Q: What does r2SCAN give for LiPdPtGa [I-4m2]?
A: The volume is 13.5 Å³ per atom.

Q: What does r2SCAN give for Ta$_2$NiPt [P4mm, no. 99]?
A: The volume is 15.5 Å³ per atom.

Q: What does r2SCAN+U give for Ca$_2$FePdO$_6$ [P2$_1$/c, no. 14]?
A: The volume is 11.2 Å³ per atom.

Q: What does r2SCAN+rVV10 give for NaTl$_2$NpBr$_8$ [P2/m, no. 10]?
A: The volume is 35.1 Å³ per atom.

Q: What does r2SCAN+rVV10 give for Cs$_2$NaNpCl$_6$ [I4/m, no. 87]?
A: The volume is 31.6 Å³ per atom.

Task: estimate the r2SCAN result for Sc$_2$RuGaC [P4/mmm, no. 123].
Answer: volume 15.8 Å³ per atom

Q: What does r2SCAN give for Y5PtSe4 [I4/mmm]?
A: The volume is 24.2 Å³ per atom.

Task: estimate the r2SCAN result for RbNpIrO$_6$ [Imma, no. 74].
Answer: volume 16.3 Å³ per atom

Task: estimate the r2SCAN result for TiO$_2$ [I4/mmm, no. 139].
Answer: volume 11.9 Å³ per atom
Measurements on TiO2 (P42/mnm) find a volume of 10.41 Å³/atom (diffraction).

Task: estimate the r2SCAN result for NiIn$_2$ [Fddd, no. 70].
Answer: volume 18.3 Å³ per atom

Task: estimate the r2SCAN+rVV10 result for Ag$_5$BiCl$_{12}$ [P-1, no. 2].
Answer: volume 24.8 Å³ per atom

Task: estimate the r2SCAN+rVV10 result for Y6Rh2AuTe3 [C2/m].
Answer: volume 26.7 Å³ per atom

Task: estimate the r2SCAN+rVV10 result for K2PaNpSe4 [P2/m].
Answer: volume 29.5 Å³ per atom

Q: What does r2SCAN+rVV10 give for AgTeSe2 [P4/mmm]?
A: The volume is 23.4 Å³ per atom.

Task: estimate the r2SCAN result for Cu$_3$Cr(PO$_4$)$_4$ [Pm, no. 6].
Answer: volume 11.9 Å³ per atom

Task: estimate the r2SCAN result for Co2RhSi2 [P4/mbm].
Answer: volume 11.3 Å³ per atom